Simulation summary

## MnCr2Zr [F-43m], with the lattice vectors of TiCr2Mn
PBEsol+SOC results
magnetic moment: 0.0 μB/atom

## ordered Mg0.5Hg0.25Zn0.25Te [R3m]
DFT (r2SCAN) results
remark: without LO-TO splitting
highest zone-center phonon: 278 cm-1

## LaHI2 [R3m]
rVV10 results
elastic constant C33: 34.81 GPa
elastic constant C44: 7.93 GPa
Poisson's ratio (Hill average): 0.258

## ordered Hf0.5Ti1.5GeC3 [P3m1]
DFT-PBEsol results
hole mass (harmonic mean over directions): 1.500 m_e
shear modulus (Hill average): 54.46 GPa
Young's modulus (Hill average): 147.3 GPa
elastic constant C11: 278.6 GPa
elastic constant C12: 119.1 GPa

## Gd2Si2O7 [C2/m], under 20 GPa pressure
DFT-PBEsol results
volume: 11 Å³/atom
lab value: Gd2Si2O7 (P-1) at ambient pressure: volume 12.29 Å³/atom (diffraction)

## ordered Cs1.5K0.5AuP [Pm]
PBEsol+D3 results
volume: 31 Å³/atom

## SnHf2S2Se4 [P3m1], (0001) biaxial strain, ε = -3%
rVV10 results
volume: 24 Å³/atom

## HfBa2S4 [I4/mmm], (001) biaxial strain, ε = -0.75%
DFT (LDA) results
energy relative to the unstrained cell: 1.530 meV/atom
mean in-plane stress, positive in tension: -1.218 GPa

## Au2RaCl6 [Immm]
PET-MAD-S 1.6 (machine-learned potential) results
volume: 28 Å³/atom

## Ir2SrP2 [P3_221]
DFT (r2SCAN) results
volume: 19 Å³/atom

## Al2CS [I-42d]
PET-OMat-S+D3(BJ) (machine-learned potential) results
bulk modulus: 118 GPa

## Ni2CoFe [P4/mmm]
DFT-PBEsol results
volume: 11 Å³/atom